DFT results

1. TiRhCuGa (space group F-43m), +1.2% isotropic strain within the (111) plane: rMS-RPBEl density of states within about 0.2 eV of the Fermi level 0.751 states/eV per atom, mean Fermi velocity 3.089 10⁵ m/s, energy relative to the unstrained cell 3.188 meV/atom, mean in-plane stress, positive in tension 3.350 GPa
2. WC-type MoC, -1% isotropic strain within the (0001) plane: LDA density of states within about 0.2 eV of the Fermi level 0.204 states/eV per atom, mean Fermi velocity 5.796 10⁵ m/s, energy relative to the unstrained cell 5.407 meV/atom, mean in-plane stress, positive in tension -8.861 GPa
3. Hf2ZrNbN4 (space group P-6m2): HSE06 density of states within about 0.2 eV of the Fermi level 0.321 states/eV per atom
4. HfCuAl5 (space group P4/mmm): r2SCAN density of states within about 0.2 eV of the Fermi level 0.431 states/eV per atom
5. ScPb (space group Cmcm): LAK density of states within about 0.2 eV of the Fermi level 0.614 states/eV per atom, mean Fermi velocity 4.528 10⁵ m/s
6. Sc2PdAu3 (space group P4mm): r²SCAN+SOC density of states within about 0.2 eV of the Fermi level 0.441 states/eV per atom
7. Ta2Hf5 (space group I4/mmm): vdW-DF density of states within about 0.2 eV of the Fermi level 1.544 states/eV per atom
8. YZr2N3 (space group P-3m1): PBEsol density of states within about 0.2 eV of the Fermi level 0.265 states/eV per atom, shear modulus (Hill average) 159.0 GPa, Young's modulus (Hill average) 389.2 GPa, elastic constant C11 435.7 GPa, elastic constant C12 120.8 GPa, elastic constant C13 144.6 GPa
9. TaTi2Ru3 (space group P4/mmm): WC density of states within about 0.2 eV of the Fermi level 0.662 states/eV per atom
10. TiTa2Mo (space group F-43m): MS0 density of states within about 0.2 eV of the Fermi level 1.421 states/eV per atom, mean Fermi velocity 4.757 10⁵ m/s
11. Pd8Te (space group I4/mmm), -2% uniaxial strain along [001]: r2SCAN density of states within about 0.2 eV of the Fermi level 0.956 states/eV per atom, energy relative to the unstrained cell 1.096 meV/atom, uniaxial stress, positive in tension -1.140 GPa
12. ScMnCo4 (space group F-43m): OFR2 density of states within about 0.2 eV of the Fermi level 1.000 states/eV per atom, spin polarisation near the Fermi level -73.05 %, largest spin moment on one atom 3.660 μB
13. Fe6SiGe2 (space group P-62m): LDA (VWN) density of states within about 0.2 eV of the Fermi level 0.738 states/eV per atom, spin polarisation near the Fermi level -57.56 %, largest spin moment on one atom 2.200 μB
14. LaScPt2Zn (space group I-4m2), -3% isotropic strain within the (001) plane: LDA density of states within about 0.2 eV of the Fermi level 0.686 states/eV per atom
15. LaZnAs (space group P6_3/mmc): optB88-vdW density of states within about 0.2 eV of the Fermi level 0.344 states/eV per atom
16. cubic ReO3 (space group Pm-3m): SOGGA density of states within about 0.2 eV of the Fermi level 0.216 states/eV per atom, mean Fermi velocity 8.843 10⁵ m/s, Drude plasma energy (mean over directions) 5.775 eV, resistivity times mean free path, ρλ (mean over directions) 13.03 10⁻¹⁶ Ω m² [measured: plasma energy 5.5 eV (by Drude analysis of optical data, on a bulk sample)]
17. Mo2Si (space group P4/nmm), constrained to the Ti2Si lattice: r2SCAN density of states within about 0.2 eV of the Fermi level 0.686 states/eV per atom, Drude plasma energy (mean over directions) 4.101 eV, Drude plasma energy (in the basal plane) 4.784 eV, Drude plasma energy (along c) 2.165 eV, resistivity times mean free path, ρλ (mean over directions) 12.15 10⁻¹⁶ Ω m², resistivity times mean free path, ρλ (in the basal plane) 9.210 10⁻¹⁶ Ω m²
18. Ti3Al5 (space group Pmmm): PBEsol density of states within about 0.2 eV of the Fermi level 0.596 states/eV per atom
19. YAu4Ag2 (space group I4/mmm): r2SCAN density of states within about 0.2 eV of the Fermi level 0.480 states/eV per atom
20. Ti2GaN (space group R-3m): optB86b-vdW density of states within about 0.2 eV of the Fermi level 0.428 states/eV per atom, mean Fermi velocity 3.267 10⁵ m/s
21. B11 TiAu, uniaxial strain ∥ [001]: +2.4%, transverse dimensions constant: LDA density of states within about 0.2 eV of the Fermi level 0.550 states/eV per atom, mean Fermi velocity 4.166 10⁵ m/s
22. HfIrAu2 (space group P4/mmm): vdW-DF3-opt2 density of states within about 0.2 eV of the Fermi level 0.727 states/eV per atom, mean Fermi velocity 3.263 10⁵ m/s
23. TiMoGe2Si2 (space group C2): r²SCAN+rVV10+SOC density of states within about 0.2 eV of the Fermi level 0.359 states/eV per atom
24. ScPtZn (space group Cmcm): r²SCAN+D3(BJ)+SOC density of states within about 0.2 eV of the Fermi level 0.447 states/eV per atom